Q: What does PBEsol give for ordered In0.5Al0.5P0.5Sb0.5 [P3m1]?
A: The bulk modulus is 59 GPa.

Q: What does PBEsol give for In [Im-3m]?
A: The density of states within about 0.2 eV of the Fermi level is 0.463 states/eV per atom, the mean Fermi velocity is 15.10 10⁵ m/s, the elastic constant C11 is 43.59 GPa, the elastic constant C12 is 46.62 GPa and the elastic constant C44 is 11.54 GPa.

Task: estimate the r2SCAN result for cubic PbZrO3 [Pm-3m] (started as Pm-3m).
Answer: formation energy -2.73 eV/atom

Task: estimate the PBEsol result for WMo2VS8 [Pmm2] (ε_biax = +4.5% in the (001) plane).
Answer: density of states within about 0.4 eV of the Fermi level 0.252 states/eV per atom

Q: What does r2SCAN give for GeSi4C4Sn [P3m1]?
A: The computed band gap is 0.00 eV.

Task: estimate the optB88-vdW result for SnPSe3 [C2/m].
Answer: volume 29.5 Å³/atom
Experiment gives SnPSe3 (P21/c) a volume of 25.25 Å³/atom (diffraction).

Task: estimate the PBE+D3(BJ) result for ordered Sn0.5Si0.5Sb [R3m].
Answer: density of states within about 0.2 eV of the Fermi level 0.177 states/eV per atom and mean Fermi velocity 4.034 10⁵ m/s

Task: estimate the PBEsol result for wurtzite GaAs [P63mc] (ε_biax = -1% in the (10-10) plane) (remark: without LO-TO splitting).
Answer: highest zone-center phonon 268 cm-1
As measured, GaAs (P63mc) has a highest zone-centre phonon of 267 cm⁻¹ (nanostructure, Raman scattering at room temperature).